Computed values

DFT-PBEsol gives La2InN (space group P6_3/mmc) a c33 of 108.7 GPa, a c44 of 14.92 GPa, a Hill-averaged Poisson ratio of 0.369, a longitudinal wave velocity of the polycrystalline aggregate of 3.470 km/s, a polycrystalline transverse sound velocity of 1.581 km/s and a Θ_D (elastic) of 182.6 K.

DFT-HSE06 gives InGa2AlSb4 (space group P3m1) a theoretical E_g of 0.6 eV.

Experimentally, MgGeN2 (Pna21) has a band gap of 4.28 eV (film, optical transmittance). DFT-HSE06 predicts that MgGeN2 (space group R3m) (+1% uniaxial strain along [0001]) has a theoretical E_g of 1.5 eV.

DFT-HSE06 predicts that Sn2GeSi9 (space group P3m1) (-1.2% [0001] uniaxial strain) has an E_strain of 1.892 meV atom⁻¹ and a uniaxial stress (+ tensile, − compressive) of -2.259 GPa.

DFT-PBEsol predicts that bcc Li (+1.2% [001] uniaxial strain) has a ρ_0λ within the basal plane of 9.399 10⁻¹⁶ Ω m², a ρλ along the c-axis of 9.409 10⁻¹⁶ Ω m², an E_strain of -0.047 meV atom⁻¹ and a uniaxial stress (+ tensile, − compressive) of -0.042 GPa.

DFT-r2SCAN predicts that YSc2Cu3O6 (space group C2/m) has a volume per atom of 14 Å³/atom.

SG4 gives La3O4Br (space group P4/mmm) a c33 of 67.07 GPa, a c44 of 4.23 GPa and a Hill-averaged Poisson ratio of 0.334.

DFT-r2SCAN gives GaPS2TeSe (space group P1) a ΔH_f of -0.4 eV atom⁻¹.

DFT-PBEsol gives K3Au2I (space group P4/mmm) a Hill-averaged shear modulus G_H of 8.39 GPa, an E_Hill of 21.55 GPa, a c11 of 30.03 GPa, a c12 of 6.70 GPa, a c13 of 12.46 GPa and a c33 of 26.60 GPa.

OFR2 predicts that Zr2MoAu (space group P4/mmm) has a ΔH_f of -0.4 eV atom⁻¹.

DFT-HSE06 gives Mg3ZnAl3Ge2 (space group P-62m) an average DOS within approximately ±0.2 eV of the Fermi level of 0.214 states/eV per atom.

DFT-r2SCAN gives NbAl (space group P6_3/mmc) a ρ_0λ within the basal plane of 8.689 10⁻¹⁶ Ω m² and a ρλ along the c-axis of 20.45 10⁻¹⁶ Ω m².